DFT results

crystal  symmetry  system  experiment  method  remark  result
kesterite Ag2ZnSiSe4  -  -  -  PBE0@PBE  -  calculated Eg^dir 2.427 eV
Hf4Ti3N7  C2/m  +1% uniaxial strain along [010]  -  r2SCAN  -  first-shell Ti bond distance (max.) 2.280 Å; average transverse strain -0.250 %
Ti2TaNi2PdGe3  Amm2, orthorhombic  -  -  PBEsol  -  first-shell Ta bond distance (max.) 3.274 Å
AuPd  P4/mmm, tetragonal  at the lattice parameters of AuCu  -  PBE  -  basal-plane ρλ 7.674 10⁻¹⁶ Ω m²; ρλ along the c-axis 9.828 10⁻¹⁶ Ω m²; Voigt-Reuss-Hill Poisson ratio ν_VRH 0.421; longitudinal wave velocity of the polycrystalline aggregate 4.349 km/s; aggregate shear-wave velocity VS 1.610 km/s; θD^el 220.6 K
WO2  -  2D slab  -  PBE0@PBE  -  electron affinity 4.33 eV
Y2Si2O7  Fd-3m, cubic  at a pressure of 6 GPa  -  PBEsol  -  directional harmonic mean hole mass ⟨1/mh*⟩⁻¹ 1.433 m0
W5Ta  Cmmm, orthorhombic  -  -  PBE  -  cell volume per atom 16.4 Å^3/atom
Sn2CSi  P3m1, trigonal  +2.4% uniaxial deformation along [0001]  -  PET-OMat-S (machine-learned potential)  -  strain energy per atom 4.597 meV per atom; axial stress under uniaxial loading (tensile positive) 2.730 GPa
GaTe  -  2D slab  -  PBEsol  -  nearest-neighbor distance averaged over all atoms 2.546 Å; thickness d from the bottommost to the topmost atom 4.975 Å; unit-cell parameter a 4.053 Å; ⟨dNN⟩ (Te site, 3-fold coordination) 2.664 Å
WHfCAl  R3m  -  -  PBE  -  incompressibility 166 GPa
ordered In0.5Ga0.5Se  -  2D slab  -  HSE06@PBE  doubtful  electron affinity 4.18 eV
SnSi5  Imm2, orthorhombic  -  -  LDA  -  cell volume per atom 21.4 Å^3/atom
AuBr  -  2D slab, in-plane uniaxial ε = +6%, ⊥ shortest lattice translation  -  HSEsol  -  calculated energy gap 3.05 eV
Al5B2P7  R3m, rhombohedral  -  -  PBEsol  -  cell volume per atom 17.9 Å^3/atom
Co3NiSi8  Pmmm, orthorhombic  under biaxial strain of +3% in the (001) plane  -  LDA  doubtful: the average over energy may be far from the value at the Fermi level itself, and can even change the other way  N(E) within ~0.4 eV of EF 0.291 states/eV per atom
BaScIr6Si4  P6/mmm, hexagonal  -  -  PET-OMat-S (machine-learned potential)  -  cell volume per atom 16.9 Å^3/atom
Li2BiNbO6  R-3, rhombohedral  -  -  PBE+U  -  cell volume per atom 11.9 Å^3/atom
ordered NaLiS0.5Se0.5  R3m, rhombohedral  -  -  LDA  -  elastic modulus C33 53.74 GPa; elastic modulus C44 19.45 GPa
Ca3Ir2CrO9  Cmcm, orthorhombic  -  -  r2SCAN  -  largest local magnetic moment (spin contribution) 2.640 μB
ordered Al0.5InGa0.5O3  R3, rhombohedral  -  -  HSE06@PBE  -  calculated Eg^dir 3.787 eV
ThCo5  P6/mmm  -  a = 5.01, c = 3.97 Å (CaZn5 type, X-ray diffraction)  PBEsol  -  unit-cell parameter a 4.860 Å; c 3.965 Å; calculated density 10.78 g/cm3; nearest-neighbor distance averaged over all atoms 2.492 Å
ordered Na0.8Li0.2Br  I4/mmm, tetragonal  -  -  r2SCAN  -  electron effective mass 0.34 m0
MgO  P42/mnm  -  MgO (Fm-3m): volume = 9.34 Å³/atom (296 K, diffraction)  LDA  -  cell volume per atom 12.0 Å^3/atom
Y5Mn2Fe8  I41/a, tetragonal  -  -  PBE  -  largest local magnetic moment (spin contribution) 1.880 μB
SnGe2Se2Te  P3m1, trigonal  -0.75% uniaxial deformation along [11-20]  -  PBE  -  unit-cell parameter a 4.145 Å; c 10.74 Å; calculated density 5.735 g/cm3; nearest-neighbor distance averaged over all atoms 2.793 Å; shortest Te–neighbor distance in the first coordination shell 2.834 Å; first-shell Te bond distance (max.) 2.847 Å
ScIn2GaO6  R3, rhombohedral  under biaxial strain of +2% in the (0001) plane  -  MACE-MPA-0 (machine-learned potential)  -  cell volume per atom 12.4 Å^3/atom
Sr2BN2Cl  R-3m, rhombohedral  -  -  GLLB-SC  -  electron effective mass 0.47 m0
TiAl2  Cmmm  +2.25% uniaxial strain along [001]  unstrained TiAl2 (Cmmm): volume = 16.09 Å³/atom (diffraction)  PBEsol  -  cell volume per atom 15.7 Å^3/atom
TiO2  Fd-3m  -2.25% biaxial strain in the (110) plane, other dimensions held  unstrained TiO2 (anatase, I41/amd): hole mass = 0.8 m_e  PBE  doubtful  directional harmonic mean hole mass ⟨1/mh*⟩⁻¹ 1.203 m0
Ca2Cu6P5  I4/mmm  +2% biaxial strain in the (001) plane  unstrained Ca2Cu6P5 (I4/mmm): band gap = 0 eV (a metal, no gap)  PBE+D3(BJ)  -  calculated energy gap 0.00 eV
Sr2ZrSnO6  P4/mmm, tetragonal  -  -  MACE-MPA-0 (machine-learned potential)  -  formation enthalpy -2.85 eV per atom
Ta2O5  Cmmm, orthorhombic  uniaxially strained by +3% along [100], zero transverse strain  -  PBE  without LO-TO splitting  top zone-centre optical mode 785 cm⁻¹